Calculated properties

## BeHf<sub>4</sub>Zr<sub>2</sub>Cl<sub>12</sub> [P-1, No. 2]
r2SCAN+rVV10 results
E<sub>f</sub>: -1.9 eV per atom

## CrMn<sub>4</sub>Si<sub>2</sub> [P4/nmm, No. 129]
DFT-r2SCAN results
E<sub>f</sub>: -0.2 eV per atom

## Hf<sub>3</sub>Mo<sub>2</sub>Si<sub>3</sub> [P6<sub>3</sub>/mcm, No. 193], (0001) slab
DFT-r2SCAN results
surface energy σ: 2.2 J/m²

## Mg<sub>2</sub>Pt<sub>5</sub> [Ibam, No. 72]
DFT-r2SCAN results
volume: 16 A^3/atom

## TlAgZn<sub>14</sub>S<sub>16</sub> [Cm, No. 8], (0 1 0) slab
DFT-r2SCAN results
surface energy σ: 0.6 J/m²

## Ho<sub>4</sub>PtAl [F-43m, No. 216]
DFT-r2SCAN results
shear elastic modulus: 31 GPa
tensile modulus: 82 GPa

## MnPd3Te8 [C2/m], (20-1) surface
DFT-r2SCAN results
*OH adsorption energy ΔE from r2SCAN: 0.89 eV
*OOH adsorption energy ΔE from r2SCAN: 4.40 eV
r2SCAN adsorption energy difference (OH minus OOH): -3.51 eV

## rhombohedral Sb2Te3 [R-3m]
r2SCAN+rVV10 results
interlayer slip barrier per unit area: 2.81 meV/Å^2

## Ta6S [C2/c], interstitial He
DFT-r2SCAN results
Δμ<sub>tot</sub> of the cell upon incorporation of a single He atom: 0.00 μB

## Os<sub>5</sub>B<sub>6</sub> [P6<sub>3</sub>/mmc, No. 194], dilute-limit Cu incorporation
DFT-r2SCAN results
solution enthalpy ΔH<sub>sol</sub> of copper: 2.11 eV
solution energy of Cu referenced to its chemical potential at saturation: 2.11 eV
ΔV<sub>rel</sub>(Cu): -1.0 Å³
heat of solution at saturation minus that from the element: 0.00 eV

## BaPd [P6<sub>3</sub>/mmc, No. 194]
DFT-r2SCAN results
net magnetic moment μ: 0.0 μ_B/atom

## Sc<sub>2</sub>GeTe [R-3m, No. 166]
DFT-r2SCAN results
volume: 23 A^3/atom

## AgZn<sub>2</sub>(AsO<sub>4</sub>)<sub>2</sub> [P-1, No. 2], (0 0 1) slab
DFT-r2SCAN results
valence band maximum below the vacuum level: 7.6 eV

## Sc3Cu5 [P4/mmm]
DFT-r2SCAN results
net magnetic moment μ: 0.0 μ_B/atom

## manganese(II) pyroarsenate [P2<sub>1</sub>/c, No. 14]
DFT-r2SCAN results
net magnetic moment μ: 0.0 μ_B/atom

## VCoNi<sub>2</sub> [Cmcm, No. 63]
DFT-r2SCAN results
volume: 11 A^3/atom

## RhBi2 [P31m]
r2SCAN+rVV10 results
volume: 25 A^3/atom
expt.: RhBi2 (P21/c): volume 24.14 Å³/atom (diffraction)

## In<sub>2</sub>Se<sub>2</sub>S [I4<sub>1</sub>md, No. 109]
r2SCAN+rVV10 results
incompressibility: 20 GPa

## Y<sub>5</sub>Sn<sub>4</sub> [Pnma, No. 62]
DFT-PBEsol results
ρ<sub>calc</sub>: 6.24 g/cm³
formation energy ΔE<sub>cp</sub> relative to the most competing phases: -9 meV per atom
DOS at E<sub>F</sub>: 0.60 per eV per atom

## Ti<sub>2</sub>CuSb<sub>3</sub> [P-4m2, No. 115]
DFT-r2SCAN results
E<sub>f</sub>: -0.3 eV per atom

## CdGaAlSe4 [I-4]
G₀W₀@r2SCAN results
smallest vertical quasi-particle gap at the G₀W₀ level with an r²SCAN reference: 3.13 eV
lowest direct bandgap relative to the fundamental bandgap (one-shot GW from r2SCAN): 0.00 eV

## FeTeS [Pmn2<sub>1</sub>, No. 31]
DFT-r2SCAN results
E<sub>f</sub>: -0.2 eV per atom

## Sc<sub>7</sub>GaN<sub>7</sub> [P3m1, No. 156]
DFT-r2SCAN results
shear elastic modulus: 99 GPa
tensile modulus: 252 GPa

## CsRbLiGaAs<sub>2</sub> [Cmce, No. 64], (0 1 0) slab
HSE06, as a correction to r2SCAN+rVV10 results
E<sub>vac</sub> − E<sub>VBM</sub> (HSE06): 1.48 eV
HSE06 electron affinity of the most stable surface: -0.05 eV

## alpha-nickel(II) molybdate
r2SCAN+rVV10 results
max. atomic moment: 1.62 μB
magnetization: 0.00 T
energy by which FM order is favored over the best competing order: -1 meV per magnetic atom
expt.: ordered moment 1.62 μB (for Ni, 1.5 K, neutron powder diffraction)

## barium monoxide [P6<sub>3</sub>/mmc, No. 194]
DFT-PBEsol results
ρ<sub>calc</sub>: 6.27 g/cm³
formation energy ΔE<sub>cp</sub> relative to the most competing phases: -458 meV per atom
expt.: BaO (rock salt, Fm-3m): density 5.992 g/cm³ (298 K, X-ray density)

## LiWO2 [P-1]
DFT-r2SCAN results
shear elastic modulus: 103 GPa
tensile modulus: 258 GPa

## orthorhombic ZnGeN2 [Pna21]
r2SCAN+rVV10 results
volume: 11 A^3/atom
expt.: volume 11.40 Å³/atom (diffraction)

## YThBeAl2Si3 [P63mc], (0001) surface
DFT-r2SCAN results
remark: on the second side of (0001), next to Al
energy barrier for dissociating gaseous H<sub>2</sub> on the surface (r²SCAN): 0.81 eV
H<sub>2</sub> dissociation TS energy (r2SCAN): 0.81 eV
final-state energy for H<sub>2</sub> dissociation onto adjacent sites (r2SCAN): -0.44 eV

## GaAlS<sub>3</sub> [P321, No. 150]
r2SCAN+rVV10 results
E<sub>f</sub>: -1.0 eV per atom

## Ni<sub>5</sub>SiBi [I4/mmm, No. 139]
DFT-r2SCAN results
incompressibility: 142 GPa

## CsSc4As2Te3 [P-6m2]
r2SCAN+rVV10 results
shear elastic modulus: 36 GPa
tensile modulus: 89 GPa